Computed values

| compound | symmetry | system | theory | remark | result | measured |
|---|---|---|---|---|---|---|
| F4 O1 V2 | P-1, No. 2 | tin replacing vanadium (Sn_V), on 1 of 8 sublattice sites | HSE12 | - | computed maximum bandgap in the neighbourhood of the Fermi energy 3.110 eV; computed highest occupied to lowest unoccupied eigenvalue gap 3.110 eV; total spin magnetic moment of the cell 13 μ_B; maximum site-projected spin moment 1.639 μ_B | - |
| As3 Ga4 P1 | Cm, No. 8 | neutral arsenic antisite on the phosphorus site (AsP) (site 1 of 2), 32-site supercell | LDA | - | computed maximum bandgap in the neighbourhood of the Fermi energy 0.584 eV; computed highest occupied to lowest unoccupied eigenvalue gap 0.584 eV | As3 Ga4 P1 (alloy, F-43m): band gap = 1.72 eV (film, photoluminescence) |
| Cd6 S5 Se1 | P31m, No. 157 | neutral cadmium vacancy (VCd) (site 2 of 3), 36-site supercell | LDA | doubtful: the moment doesn't fit the electron count, so bands are partly filled on this k-mesh | computed maximum bandgap in the neighbourhood of the Fermi energy 0.879 eV; computed highest occupied to lowest unoccupied eigenvalue gap 0.000 eV | - |
| Nb3 Te5 | P1, No. 1 | - | HISS | doubtful | computed maximum bandgap in the neighbourhood of the Fermi energy 0.231 eV; computed highest occupied to lowest unoccupied eigenvalue gap 0.231 eV | - |